Computed values

Cu2ZnGeSe4 (I-4) (no spin) was studied in r²SCANh, where its volume equals 21.7 Å³/atom. In experiments on Cu2ZnGeSe4 (I-42m), the volume is 21.73 Å³/atom (diffraction).
Within HSEsol, Cu2SiSe3 (Cc, No. 9) is found to have a calculated least direct gap of 1.52 eV, a calculated band gap with spin-orbit coupling of 1.48 eV, a density of 5.35 g/cm³ and an energy above competing phases of -21 meV/atom. As measured, it has a density of 5.15 g/cm³ (β, monoclinic).
Within DFT (r2SCAN), ScZrMnCo3 (R3m, No. 160) is found to have a volume of 14.2 Å³/atom.
Within DFT (r2SCAN), the Sc2PdAl8 (113) surface (P4/mmm, No. 123) is found to have a surface energy of 1.30 J/m2.
Within r²SCANh, ScGa7Nb8O32 (Cm) is found to have a net magnetic moment of 0.00 μB/atom.
Within DFT (r2SCAN), the Y3Pd2 (0001) surface (R-3, No. 148) is found to have a surface energy of 1.09 J/m2.
Sc2Zr5O13 (R3, No. 146) was studied in a fit to the RPA's screening (on r²SCAN's bands), where its inverse range of the screening equals 1.46 Å⁻¹.
KCdAs (P4/nmm, No. 129) was studied in hybrid DFT (HSE06), where its calculated least direct gap equals 0.90 eV and its calculated band gap with spin-orbit coupling equals 0.79 eV.
Au2SnF8 (P-1, No. 2) was studied in DFT (r2SCAN), where its formation energy equals -1.74 eV/atom.
Within DFT (r2SCAN), Ti4TaAl3 (I4/mcm) is found to have a volume of 17.0 Å³/atom.
Cu on Ag's site in Ag2CdSiS4 (Pmn21) was studied in the study of a defect (r²SCAN, against HSE06's band edges, with one trapped carrier's self-interaction removed), where its defect's formation energy in mid-gap, under the growth that favours it equals 0.16 eV.
lithium azide (C2/m, No. 12) was studied in r²SCAN+rVV10, where its calculated band gap equals 4.14 eV.